Experiment gives MnMoO4 (C2/m) a highest zone-centre phonon of 944 cm⁻¹ (powder, Raman spectroscopy). harmonic phonons (r2SCAN+U, with PBEsol+U's Born charges) gives alpha-MnMoO4 a lowest q = 0 optical phonon wavenumber at the r2SCAN+U level (negative for an unstable mode) of 19 cm-1, an ω_max(Γ) (r2SCAN+U, no LO-TO splitting) of 951 cm-1, a min ω_ph(q) over cell-doubling q (r2SCAN+U, < 0 if imaginary) of -39 cm-1, an imaginary soft-mode frequency from r2SCAN with a Hubbard U correction (most negative value, 0 if none) of -39 cm-1 and a maximum phonon frequency ω_max calculated with r²SCAN+U of 986 cm-1.